r2SCAN predicts that K₂ZnSe₂ [Ibam] has a r2SCAN band gap without spin-orbit coupling of 2.88 eV. As measured, it has a band gap of 3.4 eV (powder, diffuse reflectance). HSE06 predicts that HfGeMoO₆ [P4₂nm] has a theoretical band gap of 1.8 eV.